Computed values

* wurtzite zinc monoxide, external pressure of 4 GPa: PBE+D3(BJ) mean electron effective mass 0.15 electron masses [experimental value: ZnO (P63mc) at ambient pressure: electron mass = 0.29 m_e]
* CaHgZnTe3 (space group P3m1, #156): DFT-PBEsol mean electron effective mass 0.06 electron masses
* Ca4SO3 (space group Pm-3m): revPBE+D3(BJ) mean electron effective mass 0.51 electron masses
* MgZn2O3 (space group I-4m2, #119), under uniaxial strain of +4.5% in the [001] direction, other dimensions fixed: RPBE+D3 mean electron effective mass 0.22 electron masses
* InB2N2P (space group P3m1, #156): LAK mean electron effective mass 0.23 electron masses
* cubic gallium mononitride: r²SCAN+D3(BJ) mean electron effective mass 0.17 electron masses [experimental value: electron mass = 0.15 m_e (zincblende)]
* cubic barium difluoride (space group Fm-3m, #225): DFT (LDA) mean electron effective mass 0.48 electron masses
* Al3PAs2 (space group P3m1, #156): TPSS mean electron effective mass 0.32 electron masses
* GeSiO4 (space group I-4): DFT-PBEsol mean electron effective mass 0.55 electron masses
* cubic boron monophosphide, (111) plane strained biaxially by -3%: PBEsol+D3(BJ) mean electron effective mass 0.34 electron masses [experimental value: unstrained BP (zincblende, F-43m): electron mass = 0.67 m_e (300 K)]
* YGaN2 (space group P-4m2, #115): DFT (LDA) mean electron effective mass 0.23 electron masses
* Nowotny–Juza lithium zinc phosphide, external pressure of 8 GPa: DFT-PBEsol mean electron effective mass 0.31 electron masses
* Sc2InYN4 (space group Cmmm, #65): DFT-PBEsol mean electron effective mass 0.28 electron masses
* MgCdHgS3 (space group P3m1, #156): DFT-PBE mean electron effective mass 0.11 electron masses
* B3N2P (space group I-4m2): AM05 mean electron effective mass 0.41 electron masses
* cubic boron monoarsenide (space group F-43m, #216), (001) plane strained biaxially by -1.5%: DFT-PBEsol mean electron effective mass 0.29 electron masses
* CaZn2As2 (space group P-3m1), at 4 GPa: DFT-r2SCAN mean electron effective mass 0.30 electron masses
* TlScSe2 (space group I4/mcm, #140): DFT-PBEsol (remark: doubtful) mean electron effective mass 0.40 electron masses
* AlB2N2P (space group I-4m2, #119), -1.2% strain applied along the [100] axis: DFT (LDA) mean electron effective mass 0.32 electron masses
* LiI (space group Fm-3m), -1.5% biaxial strain in the (001) plane: DFT (LDA) mean electron effective mass 0.57 electron masses
* BeCdSSe (space group P3m1, #156), (0001) plane strained biaxially by -1.5%: DFT (LDA) mean electron effective mass 0.13 electron masses
* zinc-blende indium monophosphide (space group F-43m, #216), under uniaxial strain of +2.4% in the [111] direction, other dimensions fixed: PBE+D3(BJ) mean electron effective mass 0.04 electron masses [experimental value: unstrained InP (zincblende, F-43m): electron mass = 0.08 m_e (298 K)]
* half-Heusler ZrCoSb: DFT-PBEsol mean electron effective mass 1.68 electron masses
* cubic diamond (carbon), (001) plane strained biaxially by -1%: DFT (LDA) mean electron effective mass 0.40 electron masses [experimental value: unstrained C (diamond, Fd-3m): electron mass = 0.386 m_e (single crystal, conductivity, time-resolved cyclotron resonance)]
* zinc silicon nitride (ZnSiN2) (space group P3m1, #156), external pressure of 3 GPa: SCAN mean electron effective mass 0.27 electron masses
* Ga2ScN3 (space group I-4m2, #119), in the Ga2AlN3 lattice: optB88-vdW mean electron effective mass 0.27 electron masses
* ScGaN2 (space group R-3m, #166): DFT-PBEsol mean electron effective mass 0.49 electron masses
* zinc-blende ZnTe, +3% strain applied along the [111] axis: DFT-PBEsol mean electron effective mass 0.08 electron masses [experimental value: unstrained ZnTe (F-43m): electron mass = 0.13 m_e]
* zinc-blende aluminium arsenide, external pressure of 1.5 GPa: WC mean electron effective mass 0.31 electron masses [experimental value: AlAs (zinc blende, F-43m) at ambient pressure: electron mass = 0.71 m_e (density-of-states)]
* TiSiC2 (space group P-4m2, #115): DFT-PBEsol (remark: doubtful: the gap is so narrow that the bands may be inverted) mean electron effective mass 0.44 electron masses
* cubic perovskite cesium cadmium tribromide (space group Pm-3m, #221): DFT-PBE mean electron effective mass 0.15 electron masses
* Cu2O (space group Pn-3m), -1% biaxial strain in the (001) plane: LDA (VWN) mean electron effective mass 0.95 electron masses [experimental value: unstrained Cu2O (cuprite, Pn-3m): electron mass = 1 m_e (single crystal, 1.2 K, magneto-absorption up to 32 T with exciton level fit)]